DFT results

| compound | symmetry | system | theory | remark | result | experimental value |
|---|---|---|---|---|---|---|
| monoclinic ordered AlP0.2Sb0.4As0.4 | Cm | - | PET-OMat-S (machine-learned potential) | - | bulk modulus B 61 GPa | - |
| orthorhombic TiO2 | Pnma | - | DFT (PBEsol) | - | V/N 16.5 Å^3/atom | TiO2 (P42/mnm): volume = 10.39 Å³/atom (diffraction) |
| wurtzite BeO | P6_3mc | (10-10)-oriented surface, 11.7-Å-thick slab | DFT (PBEsol) | - | surface energy σ 1.53 J/m^2 | - |
| monoclinic ordered Ge1.5Sn0.5SiN4 | Pm | - | DFT (PBEsol) | doubtful | directionally averaged hole effective mass (harmonic mean) 1.717 m0 | - |
| CdTaVO6 | Cm | - | DFT (PBEsol) | - | shortest interatomic distance 1.671 Å | - |
| magnesite (MgCO3) | - | neutral interstitial C (C_i), 30-site supercell | HSE06@PBE | doubtful | calculated width of the largest electronic gap close to EF 3.777 eV | - |
| orthorhombic Lu2InAl2As | Amm2 | (010)-oriented surface, 4.2-Å-thick slab | DFT (PBE) | - | surface energy σ 0.95 J/m^2 | - |
| WMo3N4 | P-3m1 | O substituting for N (next to 6 Mo), 25% O | r2SCAN meta-GGA | - | DOS near EF (about ±0.4 eV) 0.499 states/eV per atom | - |
| Ti3InO6 | R3 | - | MACE-MPA-0 (machine-learned potential) | - | V/N 11.3 Å^3/atom | - |
| Sn3GeO8 | I-42m | - | DFT (PBEsol) | - | formation energy from the elements -1.66 eV per atom | - |
| tetragonal PdNiGe | P4/nmm | (001)-oriented surface, 6.2-Å-thick slab | DFT (PBEsol) | doubtful | DOS near EF (about ±0.2 eV) 0.066 states/eV per atom | - |
| W3Mo5 | Pmmm | Nb substituting for W (next to 6 Mo and 2 W), 16.7% Nb | DFT (PBE) | - | DOS near EF (about ±0.4 eV) 0.540 states/eV per atom | - |
| trigonal ScInAlN3 | P3m1 | S substitutional on N (S_N) (next to 3 Al and 3 Sc), substituted fraction x = 1/12 | DFT-LDA | - | cell parameter a 3.136 Å; lattice parameter c 7.694 Å; doped-site bond distance d_avg, averaged over the 6 nearest neighbours 2.343 Å; volume change per atom 4.877 % | - |
| monoclinic AuAlAsBr | Cc | - | DFT (PBEsol) | - | V/N 27.8 Å^3/atom | - |
| TiP-type HfP | P63/mmc | - | DFT (PBEsol) | - | DOS near EF (about ±0.2 eV) 0.242 states/eV per atom | - |
| zinc-blende SnC | - | (110)-oriented surface, 8.9 Å thick hydrogen-passivated film | r2SCAN meta-GGA | - | ionization potential (IP) 4.64 eV | - |